Calculated properties

vdW-DF-cx gives the Cu-Co-Ga compound Cu$_5$Co$_6$Ga (Cmmm) a total magnetic moment per atom of 0.8 μ_B/atom.
hybrid DFT (HSE06) gives LaTaN$_2$O (Fmmm) (+1.5% uniaxial strain along [100]) a computed direct gap E$_g$,dir of 1.643 eV, a hole eff. mass (directional harmonic avg.) of 2.289 m_0, an energy difference ΔE with respect to the unstrained lattice of 3.052 meV per atom and a uniaxial stress (tension positive) of 5.140 GPa. Experimentally, unstrained LaTaN2O (alloy, Imma) has a band gap of 2.0 eV (optical measurement).
DFT-PBEsol predicts that Pb$_2$SnHg$_2$Te$_5$ (lead tin mercury telluride) (R3m) has a density of states within about 0.2 eV of the Fermi energy of 0.230 states/eV per atom.
DFT (r2SCAN) predicts that Mg2Ni2Si3 (C2/m) (+2% uniaxial strain along [100], other dimensions held) has a mean NN distance of 2.392 Å, a shortest Mg–X distance (X in the first shell) of 2.598 Å and a longest center-to-vertex distance in the Mg coordination polyhedron of 3.117 Å.
r2SCAN+D3(BJ) gives PtNO2F6 (Cmmm) (at 2 GPa) a longest center-to-vertex distance in the O coordination polyhedron of 1.130 Å and a ΔV/V$_0$ of -5.749 %.
hybrid DFT (HSE06) predicts that Rh2CoNiAl4 (R-3m) has a density of states within about 0.2 eV of the Fermi energy of 0.502 states/eV per atom.
DFT (r2SCAN) gives B$_4$N$_3$Sb (Amm2) a density of states within about 0.2 eV of the Fermi energy of 0.159 states/eV per atom.
EV93 gives CdTiVO$_4$ (cadmium titanium vanadium oxide) (Cm) a total magnetic moment per atom of 0.4 μ_B/atom.
PET-OMat-S (machine-learned potential) gives Hf$_2$ZrGe$_2$ (hafnium zirconium germanide) (P4/mbm) (on the lattice of Hf2VGe2) a Hill shear modulus of 97.75 GPa, an E$_{VRH}$ of 250.5 GPa, an elastic modulus C$_{11}$ of 363.4 GPa, an elastic modulus C$_{12}$ of 143.5 GPa, an elastic modulus C$_{13}$ of 129.9 GPa and an elastic modulus C$_{33}$ of 231.5 GPa.
DFT (LDA) predicts that ScSi$_2$ (scandium silicide) (Fm$\bar{3}$m) has a density of states within about 0.2 eV of the Fermi energy of 0.488 states/eV per atom, an average Fermi velocity of 7.601 10⁵ m/s and a relative energy E$_{rel}$ (reference: Cmcm structure) of 652.0 meV per atom.
DFT-PBEsol predicts that ZnInPS (R3m) has an E$_{form}$ of -0.5 eV atom⁻¹.
PBEsol+DMFT gives V$_2$IrNi$_2$Si$_4$ (vanadium iridium nickel silicide) (P3m1) a maximum dynamically screened moment of a d shell in the paramagnetic state of 0.804 μ_B, a max. instantaneous d moment of 2.089 μ_B and a QP mass enhancement of 1.605.
DFT (r2SCAN) predicts that CaCdCu$_4$O$_6$ (calcium cadmium copper oxide) (Pmm2) (-0.5% biaxial strain in the (001) plane) has a volume of 12 Å3/atom.
DFT (r2SCAN) predicts that CsCl-type HfRu (+3% uniaxial strain along [111]) has a cell parameter a of 3.238 Å, a calculated density of 13.69 g/cm^3, a mean NN distance of 2.779 Å, a shortest Hf–X distance (X in the first shell) of 2.779 Å, a longest center-to-vertex distance in the Hf coordination polyhedron of 2.877 Å and a mean ε$_{trans}$ of -0.929 %. When unstrained HfRu (Pm-3m) is measured, a = 3.225 Å (diffraction).
DFT (r2SCAN) predicts that RePd6Au2 (C2/m) has a shortest Pd–X distance (X in the first shell) of 2.705 Å and a longest center-to-vertex distance in the Pd coordination polyhedron of 2.936 Å.
PET-MAD-S 1.6 (machine-learned potential) predicts that AuCu$_2$GaTe$_4$ (gold copper gallium telluride) (Amm2) has an energy difference ΔE with respect to the I$\bar{4}$2m ordered configuration of -1.988 meV per atom.